With DFT (PBEsol), we obtain for ordered Sn0.0625Ge0.0625Si0.875 [P-42m] a lowest optical phonon frequency at Γ (imaginary shown as negative) of 79.23 cm-1.

Calculations on CuNi [Cmmm] with DFT (PBE) yield a cell length a of 2.614 angstrom, a cell parameter along the b axis of 4.163 angstrom, a lattice parameter c of 4.179 angstrom, a crystal density of 8.929 g/cm3 and a mean NN distance of 2.458 angstrom.

Calculations on ordered In0.5Ga0.5Te [R3m] with MACE-MPA-0+D3(BJ) (machine-learned potential) yield a lowest optical phonon frequency at Γ (imaginary shown as negative) of 40.90 cm-1.

With DFT-LDA, we obtain for TaNbVN3 [P-6m2] (P-6m2 order with 0% unlike pairs) an average volume per atom of 9.8 A^3/atom.

With optB88-vdW, we obtain for B27 titanium monosilicide (-0.75% equibiaxial strain in (001)) a mean density of states in a window of roughly ±0.2 eV centred on E_F of 0.318 states/eV per atom.

Calculations on GaInPAs [P3m1] with DFT-LDA yield an average volume per atom of 23.5 A^3/atom.

Calculations on SbB3N4 [Pmm2] (on the lattice of AlB3N4) with DFT-LDA yield a mean density of states in a window of roughly ±0.2 eV centred on E_F of 0.362 states/eV per atom.

Calculations on RuLaKO4 [I4mm] (+1.5% equibiaxial strain in (001)) with DFT (PBEsol) yield an average volume per atom of 13.5 A^3/atom.

Calculations on CdPbGeS4 [I-4] with PET-MAD-S 1.6 (machine-learned potential) yield an elastic tensor component C11 of 44.70 GPa, an elastic tensor component C12 of 20.11 GPa, an elastic tensor component C13 of 16.23 GPa, an elastic tensor component C33 of 21.19 GPa and an elastic tensor component C44 of 2.21 GPa.

With DFT (PBE), we obtain for indium monobromide [Pm-3m] a calculated energy band gap of 1.05 eV. When InBr (Cmcm) is measured, the band gap is 2.13 eV (single crystal, 2 K, wavelength-modulated absorption).

With r2SCAN meta-GGA, we obtain for titanium orthosilicate [F-43m] an electron effective mass of 3.93 m0.

With DFT-LDA, we obtain for fluorite-type scandium(II) hydride (+2% equibiaxial strain in (001)) a mean density of states in a window of roughly ±0.2 eV centred on E_F of 0.254 states/eV per atom and a ⟨v_F⟩ of 5.300 10⁵ m/s.